First-principles data

| Formula | Symmetry | Functional | Remark | Result | measured |
|---|---|---|---|---|---|
| spinel CdCr2Se4 | Fd-3m, no. 227 | rev-vdW-DF2 | - | a 10.787 angstrom | a = 10.75 Å (spinel, 298 K) |
| stibnite Sb2S3 | Pnma | OFR2 | - | a 11.539 angstrom; unit-cell parameter b 3.828 angstrom; unit cell dimension c 11.121 angstrom | a = 11.292, b = 3.828, c = 11.205 Å (128 K, diffraction, on the paper's own axes) |
| beta-ThSi2 | - | vdW-DF3-opt2 | - | a 4.122 angstrom; unit cell dimension c 4.140 angstrom | a = 4.136, c = 4.126 Å (X-ray diffraction) |
| Re2P | Pnma, no. 62 | r²SCAN+D3 | - | a 5.515 angstrom; unit-cell parameter b 2.932 angstrom; unit cell dimension c 10.010 angstrom | a = 5.54, b = 2.939, c = 10.04 Å (diffraction, on the paper's own axes) |
| K2ReH9 | P-62m, no. 189 | vdW-DF2 | - | a 9.612 angstrom; unit cell dimension c 5.570 angstrom | a = 9.607, c = 5.508 Å (hexagonal) |
| α-Sm | R-3m | vdW-DF3-opt2 | - | a 3.594 angstrom; unit cell dimension c 25.943 angstrom | a = 3.629, c = 26.2 Å (hexagonal axes, X-ray diffraction) |
| Cu2CoSnS4 | I-42m, no. 121 | rev-vdW-DF2 | - | a 5.389 angstrom; unit cell dimension c 10.641 angstrom | a = 5.402, c = 10.805 Å (stannite, 300 K) |
| AuCu3-type YPd3 | - | revPBE+D3 | - | a 4.045 angstrom | a = 4.076 Å (ordered Cu3Au type) |
| Be4Si2O7(OH)2 | Cmc2_1, no. 36 | optB86b-vdW | - | a 8.720 angstrom; unit-cell parameter b 15.175 angstrom; unit cell dimension c 4.578 angstrom | a = 8.713, b = 15.268, c = 4.568 Å (diffraction, on the paper's own axes) |
| alpha-Sr | - | r²SCAN0 | - | a 6.154 angstrom | a = 6.087 Å (fcc, 298 K) |
| Pd2In3 | P-3m1, no. 164 | DFT-r2SCAN | - | a 4.550 angstrom; unit cell dimension c 5.574 angstrom | a = 4.52, c = 5.49 Å (D5_13) |
| Cs2CrO4 | Pnma | B3LYP | - | a 8.597 angstrom; unit-cell parameter b 6.478 angstrom; unit cell dimension c 11.532 angstrom | a = 8.363, b = 6.226, c = 11.135 Å (diffraction, on the paper's own axes) |
| rocksalt KBr | - | MS2 | - | a 6.603 angstrom | a = 6.59 Å (298 K) |
| C-type Dy2O3 | - | DFT (LDA) | - | a 10.449 angstrom | a = 10.667 Å (cubic C-type (bixbyite)) |
| CdI2-type MgI2 | P-3m1, no. 164 | r²SCANh | - | a 4.180 angstrom; unit cell dimension c 7.175 angstrom | a = 4.14, c = 6.9 Å (CdI2 type) |
| rutile-type CrO2 | - | revTPSS | - | a 4.415 angstrom; unit cell dimension c 2.920 angstrom | a = 4.41 Å |
| GdRh | Pm-3m | r²SCAN+D3 | - | a 3.424 angstrom | a = 3.443 Å (CsCl type) |
| calcite-type CoCO3 | - | r²SCAN+D3 | D3 may have made this false | a 4.646 angstrom; unit cell dimension c 14.716 angstrom | a = 4.658, c = 14.958 Å (calcite type (cobalticalcite), 299 K, X-ray diffraction) |
| Ga2Sn2S5 | Pna2_1, no. 33 | DFT-HSE06 | - | a 12.611 angstrom; unit-cell parameter b 6.354 angstrom; unit cell dimension c 10.995 angstrom | a = 12.41, b = 6.22, c = 10.88 Å (diffraction, on the paper's own axes) |
| Pb4Ga4GeS12 | P-42_1c, no. 114 | vdW-DF3-opt2 | - | a 12.746 angstrom; unit cell dimension c 6.066 angstrom | a = 12.673, c = 6.128 Å (293 K, diffraction) |
| Ce3Ga3Ge2O10S3 | P-62c, no. 190 | DFT-PBE | - | a 10.218 angstrom; unit cell dimension c 7.457 angstrom | - |
| stannite-type Cu2ZnSnSe4 | - | DFT-PBE | - | a 5.764 angstrom; unit cell dimension c 11.520 angstrom | a = 5.681, c = 11.34 Å (stannite, 300 K) |
| pyrite-type OsS2 | Pa-3, no. 205 | vdW-DF-cx | - | a 5.625 angstrom | a = 5.61 Å (pyrite) |
| GdScS3 | Pnma | vdW-DF2 | - | a 7.170 angstrom; unit-cell parameter b 9.761 angstrom; unit cell dimension c 6.596 angstrom | a = 7.036, b = 9.457, c = 6.383 Å (diffraction, on the paper's own axes) |
| orthorhombic SrPbO3 | Pnma, no. 62 | DFT (LDA) | - | a 5.959 angstrom; unit-cell parameter b 8.240 angstrom; unit cell dimension c 5.791 angstrom | a = 5.952 Å (14 K, powder XRD, on the paper's own axes) |
| KInSe2 | C2/c | vdW-DF-cx | - | a 11.456 angstrom; unit-cell parameter b 11.445 angstrom; unit cell dimension c 15.748 angstrom; ∠(a, c) 100.44 deg | - |
| beta-AgI | - | DFT-r2SCAN | - | a 4.661 angstrom; unit cell dimension c 7.609 angstrom | a = 4.589, c = 7.509 Å (hexagonal) |
| karrooite (MgTi2O5) | Cmcm, no. 63 | DFT-PBE | - | a 3.750 angstrom; unit-cell parameter b 9.813 angstrom; unit cell dimension c 10.122 angstrom | a = 3.739, b = 9.719, c = 10.016 Å (powder XRD, on the paper's own axes) |
| CoCr2O4 spinel | - | DFT-PBEsol | - | a 8.216 angstrom | a = 8.331 Å (cubic spinel, 300 K, powder XRD) |
| Cr3Si-type V3Ge | - | AM05 | - | a 4.699 angstrom | a = 4.769 Å (beta-W type (A15), X-ray diffraction) |
| marcasite-type RuSb2 | - | vdW-DF3-opt2 | - | a 5.989 angstrom; unit-cell parameter b 6.720 angstrom; unit cell dimension c 3.210 angstrom | a = 5.951, b = 6.674, c = 3.179 Å (diffraction, on the paper's own axes) |
| TbVO4 | I4_1/amd, no. 141 | revPBE+D3 | - | a 7.179 angstrom; unit cell dimension c 6.320 angstrom | a = 7.183, c = 6.331 Å (tetragonal zircon, diffraction) |